LiBH4 (Fdd2)
functional: HSE06 hybrid DFT
calculated band-gap energy: 7.43 eV

Zn2In2S5 (P63mc)
functional: r²SCAN+rVV10
calculated band-gap energy: 0.37 eV
observed: optical gap 2.5 eV (hexagonal, 300 K, from fundamental absorption edge)

CaMnO3 (Pnma)
functional: DFT (PBE)
calculated band-gap energy: 0.77 eV
observed: band gap 1.55 eV (onset of optical conductivity)

GaGe2Sb (Pmn21)
functional: HSE06 hybrid DFT
calculated band-gap energy: 0.40 eV

Cs2SbBrCl4 (I4mm)
functional: DD-RSH-CAM with spin-orbit coupling
calculated band-gap energy: 5.34 eV

CsZn3ScSe5 (R3m)
functional: HSE06 hybrid DFT
calculated band-gap energy: 2.35 eV

Rb2Ni3O4 (Fddd)
functional: HSE06 hybrid DFT
calculated band-gap energy: 3.54 eV

Na3ZnO(PO4) (Pna21)
functional: DD-r²SCANH with spin-orbit coupling
calculated band-gap energy: 6.97 eV

Pr2Ti2O5S2 (I4/mmm)
functional: HSE06 hybrid DFT
remark: 4f levels left out
calculated band-gap energy: 2.05 eV

KGaMo2O8 (P-3)
functional: r2SCAN meta-GGA
calculated band-gap energy: 4.46 eV

Rb3P (P63/m)
functional: HSE06 hybrid DFT
calculated band-gap energy: 0.00 eV

Hf4Nb2O13 (Ima2)
functional: HSE06 hybrid DFT
calculated band-gap energy: 3.63 eV